According to r2SCAN, Ge(Si) (site 3 of 3) in NbSi₇C₈ (No. 115) (1/14 substitution) has a lattice parameter a of 6.271 Å, a lattice parameter c of 4.453 Å, a mean dopant–neighbour distance over the 4 closest atoms of 1.963 Å and a per-atom volume change ΔV/V0 of 0.911 %.
According to r2SCAN, Sn₆SiO₈ (No. 119) has a lattice parameter a of 7.325 Å and a lattice parameter c of 10.36 Å.
At the r2SCAN level, W(Mo) in filled β-Mn-type Mo₃Pt₂N (1/12 substitution) shows a lattice parameter a of 6.854 Å, a mean dopant–neighbour distance over the 2 closest atoms of 2.140 Å and a per-atom volume change ΔV/V0 of 0.051 %.
According to r2SCAN, Sc₄Ru₂GaSn (No. 166) has a lattice parameter a of 4.680 Å and a lattice parameter c of 23.02 Å.
According to r2SCAN, Pb(Ga) in Al₃GaSb₃As (No. 160) (1/4 substitution) has a lattice parameter a of 8.598 Å, a lattice parameter c of 10.62 Å, a mean dopant–neighbour distance over the 4 closest atoms of 2.904 Å and a per-atom volume change ΔV/V0 of 2.411 %.
According to r2SCAN, YScN2 (Pmmm) has a lattice parameter a of 3.318 Å, a unit-cell parameter b of 4.733 Å, a lattice parameter c of 10.00 Å, a mass density of 5.134 g/cm3, a mean nearest-neighbour distance of 2.315 Å and an average bond length from Sc to its 6 closest atoms of 2.318 Å.
At the r2SCAN level, ZrCu₇Al₅ (No. 8) shows a lattice parameter a of 9.824 Å, a unit-cell parameter b of 8.465 Å and a lattice parameter c of 4.879 Å.
At the r2SCAN level, Si(Ga) in Hf₂GaC (No. 160) (1/7 substitution) shows a lattice parameter a of 3.266 Å, a lattice parameter c of 20.96 Å, a mean dopant–neighbour distance over the 13 closest atoms of 3.154 Å and a per-atom volume change ΔV/V0 of -0.743 %.
According to PBEsol, Y substituting for La (next to 12 Al and 4 Ga) in La2GaAl7 (P4mm) (1 in 8) has a lattice parameter a of 4.250 Å, a lattice parameter c of 11.26 Å, a mean dopant–neighbour distance over the 16 closest atoms of 3.364 Å and a per-atom volume change ΔV/V0 of -0.747 %.
Experimentally, Bi2OS2 (P4/nmm) has a = 3.961, c = 13.808 Å (powder XRD). At the rVV10 level, Bi2OS2 (P4/nmm) shows a lattice parameter a of 4.009 Å and a lattice parameter c of 14.15 Å.
At the r2SCAN level, ZrTiMo₂C₄ (No. 2) shows a lattice parameter a of 3.105 Å, a unit-cell parameter b of 5.434 Å and a lattice parameter c of 5.468 Å.
According to HSE06, MnTiF₆ (No. 225) has a lattice parameter a of 7.953 Å.
According to r2SCAN, Pd(Ni) in RhCo₃Ni₂Al₆ (No. 69) (1/4 substitution) (remark: doubtful) has a lattice parameter a of 5.792 Å, a unit-cell parameter b of 5.795 Å, a lattice parameter c of 17.42 Å, a mean dopant–neighbour distance over the 8 closest atoms of 2.552 Å and a per-atom volume change ΔV/V0 of 2.148 %.
According to r2SCAN, Rh(Co) in Y₂RuCo (No. 123) (1/8 substitution) (remark: doubtful: the cells may be in different spin or electronic states, so their differences needn't come from the stated change) has a lattice parameter a of 4.799 Å, a lattice parameter c of 3.390 Å, a mean dopant–neighbour distance over the 8 closest atoms of 2.955 Å and a per-atom volume change ΔV/V0 of 2.523 %.
At the r2SCAN level, MgCdSTe (No. 123) shows a lattice parameter a of 4.050 Å, a lattice parameter c of 5.747 Å, a mass density of 5.221 g/cm3, a mean nearest-neighbour distance of 2.864 Å and an average bond length from Te to its 6 closest atoms of 2.867 Å.
According to HSE06, HfTi₂SiO₈ (No. 35) has a lattice parameter a of 6.391 Å, a unit-cell parameter b of 6.458 Å and a lattice parameter c of 5.923 Å.
At the HSE06 level, Ba(Ca) in CaWO₄ (No. 88) (12.5% Ba doping) shows a lattice parameter a of 5.315 Å, a lattice parameter c of 11.58 Å, a mean dopant–neighbour distance over the 8 closest atoms of 2.655 Å and a per-atom volume change ΔV/V0 of 3.588 %.
At the r2SCAN level, a vanadium substitutional on Ni in perovskite LaNiO₃ (No. 167) (12.5% V doping) shows a lattice parameter a of 5.491 Å, a lattice parameter c of 13.15 Å, a mean dopant–neighbour distance over the 6 closest atoms of 1.871 Å and a per-atom volume change ΔV/V0 of 1.580 %.
At the r2SCAN level, Bi(Nb) in Li₃LaNb₄O₁₂ (No. 204) (1/8 substitution) shows a lattice parameter a of 7.763 Å, a mean dopant–neighbour distance over the 6 closest atoms of 2.270 Å and a per-atom volume change ΔV/V0 of 3.345 %.
According to r2SCAN, RuPtAl₂ (No. 123) has a lattice parameter a of 4.181 Å, a lattice parameter c of 3.112 Å, a mass density of 10.69 g/cm3, a mean nearest-neighbour distance of 2.606 Å and an average bond length from Pt to its 8 closest atoms of 2.606 Å.
According to PBEsol, Mg(Cu) (next to 3 Ag and 9 Cu) in Co₂AgCu (No. 156) (16.7% Mg doping) has a lattice parameter a of 2.616 Å, a lattice parameter c of 25.44 Å, a mean dopant–neighbour distance over the 12 closest atoms of 2.703 Å and a per-atom volume change ΔV/V0 of 1.980 %.
At the r2SCAN level, Cd(Zn) (site 3 of 3) in Sr₂Pd₄Zn₅ (No. 69) (1/15 substitution) shows a lattice parameter a of 5.539 Å, a unit-cell parameter b of 9.787 Å, a lattice parameter c of 16.04 Å, a mean dopant–neighbour distance over the 6 closest atoms of 2.727 Å and a per-atom volume change ΔV/V0 of 1.328 %.
According to r2SCAN, Ga substituting for Cu in 2H-CuAlO2 (P63/mmc) (1 in 8) has a lattice parameter a of 2.839 Å, a lattice parameter c of 11.48 Å, a mean dopant–neighbour distance over the 2 closest atoms of 2.041 Å and a per-atom volume change ΔV/V0 of 1.160 %.
According to r2SCAN, Nb₄VC₂N₃ (No. 156) has a lattice parameter a of 2.958 Å and a lattice parameter c of 14.09 Å.